| compound | expt. | method | atomic volume [Å^3/atom] |
|---|---|---|---|
| cubic perovskite barium zirconate | volume = 14.73 Å³/atom (diffraction) | PBEsol | 14.7 |